First-principles data

crystal, symmetry, system, theory, remark, result, measured
SnWO5, I4mm, -, PBEsol, -, calculated E_gap 2.21 eV, -
Mn2TeO6, P42/mnm, uniaxial [110] strain of -2%, PBEsol, -, volume per atom 10.4 Å³ per atom, -
LiZnAuSn, F-43m, at 4.5 GPa, PBEsol, -, density of states within about 0.2 eV of the Fermi energy 0.218 states/eV per atom; average Fermi velocity 10.80 10⁵ m/s, -
RuCo2NiSi8, R3m, uniaxial [1-100] strain of -3%, LDA, -, density of states within about 0.4 eV of the Fermi energy 0.323 states/eV per atom, -
W3GeSi5, Fmm2, -3% uniaxial strain along [001], PBE+SOC, doubtful, density of states within about 0.2 eV of the Fermi energy 0.085 states/eV per atom, -
MoSSe, P63mc, -, HSE06, -, calculated minimum direct band gap 2.112 eV, -
ordered Sn0.25Ge0.75, P63mc, +0.5% (0001) biaxial strain, r2SCAN, -, E_strain 0.502 meV atom⁻¹; average in-plane stress (tensile positive) 0.604 GPa, -
InAlO3, R3c, -, SevenNet-0+D3(BJ) (machine-learned potential), -, lowest zone-center optical phonon frequency (negative if imaginary) 139.7 cm⁻¹, -
LaLuAl2O6, R32, -, PBE+D3(BJ), -, harmonic mean of the directional hole effective masses 0.949 m_e, -
Ga2AlP3, Imm2, under +4.5% shear between [001] and [100], PET-OMAD-S (machine-learned potential), -, E_strain 7.371 meV atom⁻¹; tangential stress 2.591 GPa, -
TeO2, P212121, -, SevenNet-0 (machine-learned potential), -, volume per atom 16.9 Å³ per atom, volume 15.23 Å³/atom (diffraction)
HfZrTiN3, P3m1, -, PET-MAD-S 1.6 (machine-learned potential), -, volume per atom 11.1 Å³ per atom, -